crystal; symmetry; system; method; result; experimental value
TaNbC2; P4/mmm; -; GGA-PBEsol; lowest zone-center optical phonon frequency (negative if imaginary) 183.7 cm⁻¹; -
antiperovskite La3AlN; Pm-3m; on the lattice of La3InN; MACE-MPA-0 (machine-learned potential); "aggregate compressional wave velocity VP 4.173 km s⁻¹; transverse sound velocity vt of the polycrystalline aggregate 2.387 km s⁻¹; θD from elastic constants 263.9 K"; -
TaHf2C3; No. 164; -; GGA-PBEsol; E_f -0.9 eV/atom; -
NbAlCN; No. 156; -; GGA-PBEsol; E_f -0.5 eV/atom; -
AlInCdO4; No. 160; -; PBE+D4+U; directionally averaged hole effective mass (harmonic mean) 2.770 m_0; -
ZnCsCl3; No. 221; -; HSE06@PBE; calculated direct band gap 2.928 eV; -
defect chalcopyrite Ga2CdTe4; -; -; HSE06@PBE; calculated band gap Eg 1.8 eV; -
Ca3Li; No. 221; -; GGA-PBEsol; "mass per unit volume 1.456 g cm⁻³; ⟨dNN⟩ 3.715 Å; cell length a 5.254 Å; mean separation ⟨d⟩ between calcium and its 12 closest neighbors 3.715 Å; mean separation ⟨d⟩ between lithium and its 12 closest neighbors 3.715 Å"; -
cristobalite-type BAsO4; -; under biaxial strain of +1% in the (001) plane; PBE+D3(BJ); atomic volume 12 Å³/atom; unstrained BAsO4 (I-4): volume = 11.26 Å³/atom (diffraction)
MgSO4; I-4; -; GGA-PBEsol; bulk modulus B 11 GPa; MgSO4 (Cmcm): bulk modulus = 64.11 GPa (neutron powder diffraction to 6.4 GPa at room temperature)
AlKSi; No. 216; -; GGA-PBEsol; E_f 0.4 eV/atom; -
B1 CsF; -; -; GW (G0W0@PBEsol); calculated band gap Eg 8.3 eV; band gap = 9.9 eV